{"formula": "triclinic AgBi3S6", "sg": "P-1", "case": "-0.8% uniaxial deformation along [010]", "xc": "r2SCAN+SOC", "calculated bandgap [eV]": 0.0}
{"formula": "tetragonal LuTaO4", "sg": "I41/a", "xc": "r2SCAN+D3(BJ)", "calculated bandgap [eV]": 4.9}
{"formula": "rhombohedral Na4ZnAs2", "sg": "R-3m", "case": "biaxial ε_∥ = -2.4%, (0001) plane", "xc": "r2SCAN0", "calculated bandgap [eV]": 2.1}
{"formula": "tetragonal CdSnAs2", "sg": "P-4m2", "case": "biaxial ε_∥ = +2.4%, (001) plane", "xc": "PBEsol", "calculated bandgap [eV]": 0.0, "measured": "unstrained CdSnAs2 (I-42d): band gap = 0.26 eV"}